Simulation summary

LDA gives CuInSn (Cm) a formation energy of 0.15 eV per atom.

PBEsol gives Ga2AlSb3 (Cm) (chemically ordered, Cm) a formation energy of -0.13 eV per atom.

LDA gives WTaS2Se2 (P3m1) (remark: doubtful: it includes the strain energy of another functional's geometry) a formation energy of -0.90 eV per atom.

MACE-MPA-0 (machine-learned potential) gives MgAg4Sn (F-43m) a formation energy of -0.04 eV per atom.

TPSS predicts that SnGePb14 (P-4m2) (remark: doubtful: it includes the strain energy of another functional's geometry) has a formation energy of 0.36 eV per atom.

MACE-MPA-0 (machine-learned potential) gives HfTiSiGe (Pmm2) (remark: doubtful) a formation energy of -0.46 eV per atom.

AM05 gives Zn2HfSnO6 (R3) (remark: doubtful: it includes the strain energy of another functional's geometry) a formation energy of -2.18 eV per atom.

PBEsol predicts that ZrNbPt2 (Amm2) has a formation energy of -0.76 eV per atom.

PET-OMat-S (machine-learned potential) predicts that Sn2Re2SeTe7 (P3m1) (remark: doubtful: it includes the strain energy of another functional's geometry) has a formation energy of 0.13 eV per atom.

PBE gives KInH2O2 (Amm2) a formation energy of -1.01 eV per atom.

PBEsol predicts that HfPbSi4N8 (Pm) has a formation energy of -0.73 eV per atom.

PBEsol predicts that CsCl-type TiRu has a formation energy of -0.74 eV per atom. In the lab, it shows a formation enthalpy of -154 kJ/mol (by calorimetry).

PBEsol predicts that Ga3AlN2As2 (Cm) has a formation energy of -0.30 eV per atom.

PBE gives PtP2 (C2/c) a formation energy of -0.61 eV per atom.

PBE gives antiperovskite ZnCNi3 a formation energy of -0.08 eV per atom.

SevenNet-0 (machine-learned potential) gives In6AsPO8 (P23) a formation energy of -1.19 eV per atom.

PBEsol predicts that Sn2Si4CGe5 (P3m1) (remark: doubtful: it includes the strain energy of another functional's geometry) has a formation energy of 0.30 eV per atom.

r2SCAN predicts that AuIn4 (Ccce) has a formation energy of -0.16 eV per atom.

PBE predicts that Zr5TiCr4Ga6 (Amm2) has a formation energy of -0.30 eV per atom.

MACE-MPA-0 (machine-learned potential) gives Sc3LaN (Pm-3m) a formation energy of -0.48 eV per atom.

MACE-MPA-0 (machine-learned potential) gives Cu2GaAlO4 (P-3m1) a formation energy of -1.83 eV per atom.

PBE gives ZrTiGe2 (Pmmn) (remark: doubtful: it includes the strain energy of another functional's geometry) a formation energy of -0.53 eV per atom.

PBEsol predicts that AgCu2Sn (Pmm2) has a formation energy of 0.02 eV per atom.

MACE-MPA-0 (machine-learned potential) predicts that Cd7Ge (P4/mmm) has a formation energy of 0.06 eV per atom.